{"compound": "monoclinic TaTi₂SnSe₈", "space_group": "P2/m, monoclinic", "system": "under an applied pressure of 1 GPa", "method": "r2SCAN+D3(BJ)", "remark": "doubtful", "density of states within about 0.4 eV of the Fermi level [states/eV per atom]": 0.291}
{"compound": "monoclinic Li₂Fe₂SeO₆", "space_group": "C2/m, monoclinic", "method": "r²SCAN", "largest spin moment on one atom [μB]": 4.050}
{"compound": "orthorhombic CoNiSi₂", "space_group": "Pmm2, orthorhombic", "system": "+4.5% shear, axes [001] and [010]", "method": "PET-OMat-S (machine-learned potential)", "energy relative to the unstrained cell [meV/atom]": 9.154, "shear stress [GPa]": 5.707}
{"compound": "Janus PtSSe", "space_group": "P3m1", "method": "PBE+D3(BJ)", "bulk modulus [GPa]": 68}
{"compound": "LaYAl2O6", "space_group": "Imm2", "system": "+0.5% biaxial strain in the (001) plane", "method": "r²SCAN", "theoretical smallest direct gap [eV]": 4.752}
{"compound": "Rb2K4Fe2O5", "space_group": "C2/m", "method": "PBE+U", "largest spin moment on one atom [μB]": 3.650}
{"compound": "rhombohedral RbBiSe₂", "space_group": "R3̄m, rhombohedral", "method": "MACE-MPA-0 (machine-learned potential)", "shear modulus (Hill average) [GPa]": 17.39, "Young's modulus (Hill average) [GPa]": 43.78, "elastic constant C11 [GPa]": 55.42, "elastic constant C12 [GPa]": 16.64, "elastic constant C13 [GPa]": 18.66, "elastic constant C33 [GPa]": 52.96}
{"compound": "monoclinic GeSi₂O₆", "space_group": "C2, monoclinic", "system": "+3% strain along [100], no Poisson relaxation", "method": "PBE", "energy relative to the unstrained cell [meV/atom]": 2.749, "uniaxial stress, positive in tension [GPa]": 2.166}
{"compound": "orthorhombic Co₂PtNi", "space_group": "Pmmm, orthorhombic", "method": "r²SCAN", "net moment [μB/atom]": 1.2}
{"compound": "monoclinic Ti₂Se₃S", "space_group": "Cm, monoclinic", "method": "PBE+D3(BJ)", "energy of formation [eV/atom]": -1.2}
{"compound": "PbCl2-type ThS₂", "space_group": "Pnma, orthorhombic", "method": "PBEsol", "volume [Å³/atom]": 22, "expt.": "volume 22.29 Å³/atom (diffraction)"}
{"compound": "monoclinic CuInW₂O₈", "space_group": "P2, monoclinic", "method": "PBE", "theoretical smallest direct gap [eV]": 0.634}